Calculated properties

1. atomic Cl on the Si-terminated tetragonal MoSi2(112) surface, 1.2 Cl atoms/nm², most stable site: rev-vdW-DF2 maximum atomic displacement d_max in the host 0.12 Å, elastic strain energy stored in the host lattice 0.06 eV
2. first intermediate in the aqueous cleavage of the Si-N bond of Si(NHSiH3)2F-NHSiH3 (a cluster model of silicon nitride) by F⁻, 3 further explicit waters, etchant at 1 mol/L, associative path; at this point: adduct: B3LYP-D4/C-PCM distance between the central Si and the leaving N 1.767 Å, new Si–O bond length 1.842 Å, angle between the newly formed bond and the leaving-group bond 92 °
3. pristine Mo(110), tricarbonyl(trimethylenemethane)ruthenium adsorbed on a full inhibitor layer of (dimethylamino)trimethylsilane (bound by SiMe3(NMe2) → SiC5H14N* + ½ H2; 2.0 per nm²), 1.54 nm² cell: r2SCAN+rVV10 (remark: not checked against measurements; it binds more strongly between the inhibitors; its electronic state is in doubt) non-dissociative adsorption energy (negative if bound) -0.34 eV
4. C2H4* → CH2CH* + H* on Si-terminated TiSi(210) (b < c < a): rev-vdW-DF2 (remark: this method missed its lab check) barrier height from the adsorbed reactant to the transition state 0.81 eV, Ea,app (from the gas-phase reactant) 0.03 eV
5. native-oxide model for ruthenium consisting of a disordered RuO2 layer on Ru(0001) with 3.8 OH per square nanometre, MoCl5 adsorbed on a full inhibitor layer of bis(dimethylamino)dimethylsilane (bound by SiMe2(NMe2)2 + H* → SiC4H12N* + C2H7N; 1.9 per nm²), 1.57 nm² cell, gas at 10 Pa: transition-state theory on r2SCAN+rVV10 (remark: not checked against measurements; one patch of a glass that a learned potential made; the adsorbed precursor is ionized, so this holds only at about one per cell; with estimated vibrations) base-10 logarithm of the equilibrium fractional coverage of the intact adsorbate at 400 °C, without reactions -6.4
6. gas-phase dissociation [(CuH)2]⁻ → CuH⁻ + CuH: ωB97M-V//ωB97X-D3(BJ) (remark: not checked against measurements) reaction energy for dissociation at 0 K 2.22 eV
7. bare Cu(111) surface, Br atom (in Br2Sn; bonded to Sn, and to 3 Cu of the surface; one of 2 alike) of reacted SnBr4 (split into Br2Sn (on Cu) and 2 × Br (on Cu)), coverage 1.14 per nm²: RPBE ΔSCF on r2SCAN+rVV10 geometries (remark: its lab check passed, but had no case like this; other products may be lower) Br 3d5/2 core-level binding energy relative to EF (calibrated against one experimental peak) 69.00 eV
8. H-capped (001) face of silicon with 2×1 periodicity, band of the bend of SiH bonded to B and two Si (mixed with the wag of BH2 bonded to two Si; the lower in wavenumber of 2 such; one mode per cell) at the reacting site after the step BH3(g) + H* → BH2* + H2(g) (at a surface Si atom), 2.4 nm² cell: r2SCAN+rVV10 (remark: the product may have lower forms) proportion of the band due to the named motion 64 %
9. β-Ga2O3 (C2/m) with Mo on 8.33% of the Ga sites (3.2×10²¹ cm⁻³), periodic array of neutral dopants, site beside 6 O, at the undoped r2SCAN lattice, no spin-orbit coupling: TASK on r2SCAN geometries (remark: not checked against measurements; one dopant per cell can't show mixed charge states) free carriers per dopant in the host bands 0.00
10. diamond-cubic Ge, interstitial Zn (Zn_i): r2SCAN with HSE06 band edges (remark: an unsure finite-size correction; a lower state may be missing; such peaks were too low in GaN; this method missed its lab check on levels) Eem (radiative e⁻ capture, initial charge +1) 0.33 eV
11. Ta in Im-3m, jump of one solute Hf atom into a neighboring Ta vacancy, 2.86 Å jump with fractional vector 0.5, 0.5, 0.5: PBEsol + a wind-force scattering model (remark: the same calculation in r2SCAN missed its lab check; its sign is often wrong in transition metals) wind effective charge–resistivity product K for current along the hop direction (negative if the atom is pushed with the electrons) 74 μΩ-cm
12. amorphous phase of In-Ga-Zn-O with 4:2:3 cation stoichiometry, O atom (neighbours Zn at 2.02 Å (which has 4 O), Zn at 2.04 Å (5 O), In at 2.09 Å (5 O), In at 2.25 Å (6 O); 3.93 Å from the defect) at interstitial H (charge -1; as H on metal; nearest metals In at 1.8 Å, Ga at 2.3 Å, Ga at 2.7 Å, Zn at 2.8 Å and Zn at 3.0 Å): DFT-r2SCAN (remark: not checked against measurements; a learned potential made the glass; usually not the lowest form at this charge; without the cell's charged background, about 0.2 eV higher per unit of positive charge; with the core hole its sign may differ) initial-state O 1s core-level shift (CLS) from the mean O binding energy in the defect-free film -0.21 eV, initial-state O 1s core-level binding energy shift relative to the same atom in the defect-free structure -0.36 eV
13. the gas-phase reaction Mn(CF3)(CO)5 → Mn(CF3)(CO)4 + CO: a collision-limit estimate on r2SCAN-D4//PBE0-D3(BJ) (remark: not checked against measurements) log10(k∞,max/s⁻¹) at 200 °C -0.3, log10(k∞,max/s⁻¹) at 300 °C 2.8, log10(k∞,max/s⁻¹) at 400 °C 4.9
14. V_Mo in free-standing monolayer 2H-MoSe2: r2SCAN+rVV10 (remark: such values missed their lab check) E(2−/1−) - E_VBM 1.88 eV, E_CBM - E(2−/1−) -0.31 eV, position of the -1/-2 defect transition level relative to E_vac -3.70 eV
15. amorphous InGaZnO4 (cooled at 3 K/ps), O atom (bonded to 2 In, 1 Ga and 1 Zn; 3.28 Å from the defect) at an O vacancy (charge +2; the missing O was bonded to 2 In, 1 Ga and 1 Zn; nearest metals In at 2.4 Å, In at 2.5 Å, Zn at 2.5 Å, Ga at 2.9 Å and Ga at 3.4 Å): DFT-r2SCAN (remark: such values missed their lab check; a learned potential made the glass) ¹⁷O C_Q 4.27 MHz, ηQ 0.52
16. free pair of neutral nitrogen and bromine atoms, lowest electronic state found, classical scattering by the repulsive part of the potential, by centre-of-mass energy: scalar-relativistic MP2 (remark: not checked against measurements; less sure, as one determinant describes the pair poorly) elastic momentum-transfer cross section Qm at 1000 eV 0.669 Å², elastic momentum-transfer cross section Qm at 3000 eV 0.292 Å²
17. m-ZrO2 (100) slab in vacuum (P21/c, 6 cation layers), with 1 × (3 O replaced by 2 N) on each face per 28 Å² cell: one-shot HSE06 on r2SCAN+rVV10 orbitals and geometries (remark: this method missed its lab check; the k-mesh can miss a band edge) ionization energy from the bulk VBM averaged over both surfaces 6.66 eV
18. perovskite (SrTiO3)_4 containing 1 substitutional Ba at Sr positions, (110) film clamped to the lattice of SrRuO3, space group Pm: r2SCAN+rVV10 (remark: not checked against measurements; functionals give different space groups; for one orientation of the dopants) maximum atomic displacement of O relative to its ideal position 0.04 Å
19. F-doped ferromagnetic Co(0001) (one Co site substituted, 4.0 Å below the surface): r2SCAN+rVV10 on rescaled rev-vdW-DF2 geometries (remark: the same calculation in rev-vdW-DF2 missed its lab check on pure metals) formation energy of substitutional F on the Co site, with μ_F from gas-phase HF − ½ H2 and μ_Co from ferromagnetic bulk Co 2.92 eV
20. SiN:H (amorphous, H content 20 at.%, model Si44N62H26), reaction Si-N + NH3 → Si-NH2 + H-N of one molecule with one Si-N bond, at one 1.75 Å bond picked as typical, with the attacked Si bonded to 4 N, and the leaving N to 3 Si at angles of 116° and 125° to the bond, at the transition state: r2SCAN+rVV10 (remark: the glass is a bond-switching model; the attacked bond doesn't fully break) q_Bader(attacked Si) 3.11 e, Bader charge on the leaving N atom -2.16 e, Bader charge on the N atom of the molecule -1.45 e, Bader charge q(H) of the transferred atom 0.49 e
21. shorted BaTiO3-based FeCAP (P4mm phase, (001) orientation) with V(001) electrodes, 16 cation planes thick, ending in TiO2 below and BaO above, bcc V strained to fit the film, abrupt single-domain model, polarized away from the top interface, reached by spontaneous reversal from the opposite polarity, planes counted from the interface that the polarization points away from: r2SCAN+rVV10 (remark: not checked against measurements; the electrode is strained by up to 5.9%) out-of-plane polar offset Δz(cation–anion) at cation plane 1 0.56 Å, out-of-plane polar offset Δz(cation–anion) at cation plane 2 0.25 Å, out-of-plane polar offset Δz(cation–anion) at cation plane 3 0.21 Å, out-of-plane polar offset Δz(cation–anion) at cation plane 4 0.20 Å, out-of-plane polar offset Δz(cation–anion) at cation plane 5 0.17 Å, out-of-plane polar offset Δz(cation–anion) at cation plane 6 0.17 Å
22. β-Si3N4(0001) slab capped with 6.0 NH2/nm² and 6.0 NH/nm², etch step (*N)SnF3 + H2O(g) → *NH + SnF3(OH)(g) (H2O breaking the last Sn-N back bond; once the site has reacted with 2 HF; Sn in place of the reacting Si atom; the site also has a dative bond to *NH; the site also has a dative bond to *NH2), 1.50 nm² cell: RPBE//r2SCAN+rVV10 (remark: r2SCAN+rVV10 missed its lab check on barriers) Ea (from the adsorbed state) 1.33 eV, TS energy relative to isolated reactants 1.11 eV, reverse barrier height measured from the adsorbed product state 2.02 eV, overall Ea (max. rise from any state to a later one, incl. desorption) 1.33 eV
23. the reaction SiH2F* → SiH2* + F* on Si-terminated TaSi2(10-12): harmonic transition-state theory on optB88-vdW//rev-vdW-DF2 (remark: the same calculation in rev-vdW-DF2 missed its lab check on barriers; the surface itself rearranges) log10 of the forward rate constant in s⁻¹ at 200 °C 9.6, log10 of the forward rate constant in s⁻¹ at 300 °C 10.1, log10 of the forward rate constant in s⁻¹ at 400 °C 10.4, log10 kb (s⁻¹ per site, unit coverages) at 300 °C 10.0
24. full-Heusler SnZrNi2: DFT-PBEsol lattice parameter along the a axis 6.228 Å; vs measured: a = 6.276 Å (diffraction)